DFT (r2SCAN) run on rock-salt scandium monophosphide finished: bulk elastic modulus = 102 GPa
hybrid DFT (HSE06) run on Ac₄N₂SeO₂ in No. 12 finished: directional harmonic mean hole mass ⟨1/m_h*⟩⁻¹ = 0.671 mₑ
DFT-PBEsol run on HfZr₅N₆ in No. 123 finished: lattice parameter a = 3.210 Å, c = 13.66 Å, ρ_calc = 8.480 g/cm³, average nearest-neighbor distance = 2.263 Å
HSE06+D3(BJ) run on 2H-tantalum disulphide, +3% biaxial strain in the (0001) plane finished: volume = 18.9 Å³/atom; vs measured: unstrained TaS2 (P63/mmc): volume 19.18 Å³/atom (diffraction)
DFT (r2SCAN) run on BaPtGe₃ in No. 42 finished: average DOS within approximately ±0.4 eV of the Fermi level = 0.322 states/eV per atom
vdW-DF2 run on SrPdH₄ in No. 71 finished: formation energy per atom = -0.42 eV per atom
DFT-PBEsol run on La4N2S3 in C2/c finished: volume = 22.8 Å³/atom
DFT (r2SCAN) run on Hf₂GeN₄ in No. 122, -2.4% uniaxial strain along [001] finished: lattice parameter a = 7.382 Å, c = 6.462 Å, ρ_calc = 9.160 g/cm³, average nearest-neighbor distance = 1.913 Å, minimum first-shell distance around N = 1.855 Å, longest center-to-vertex distance in the N coordination polyhedron = 2.185 Å
AM05 run on LiNi7 in Fm-3m finished: average DOS within approximately ±0.2 eV of the Fermi level = 1.143 states/eV per atom, near-E_F spin polarization = -63.38 %, maximum spin magnetic moment on a single atom = 0.550 Bohr magnetons
SevenNet-0 (machine-learned potential) run on Rb₃LaCl₆ in No. 12 finished: lowest zone-center optical phonon frequency (negative if imaginary) = 20.66 1/cm
hybrid DFT (HSE06) run on RbInO₂ in No. 166 finished: calculated bandgap energy = 3.59 eV
hybrid DFT (HSE06) run on NiMoO3 in R-3 (remark: doubtful: the run may have ended in a false, metastable or unconverged electronic or spin state) finished: net magnetization = 0.20 μB per atom
DFT-PBEsol run on CsYIn2I4Br2 in P1 finished: lattice parameter a = 8.250 Å, length of lattice vector b = 8.286 Å, c = 8.654 Å, ρ_calc = 4.192 g/cm³, average nearest-neighbor distance = 3.037 Å, minimum first-shell distance around In = 3.232 Å
optB86b-vdW run on Mn₃SnGe₂ in No. 191 finished: volume = 15.7 Å³/atom
DFT (r2SCAN) run on LaFeF₆ in No. 225, +1.6% biaxial strain in the (110) plane, other dimensions held finished: maximum spin magnetic moment on a single atom = 4.208 Bohr magnetons, total energy per atom referenced to zero strain = 5.402 meV atom⁻¹, average in-plane stress (tensile positive) = 2.681 GPa
DFT (r2SCAN) run on TiP-type molybdenum monocarbide, at 4 GPa finished: average DOS within approximately ±0.2 eV of the Fermi level = 0.331 states/eV per atom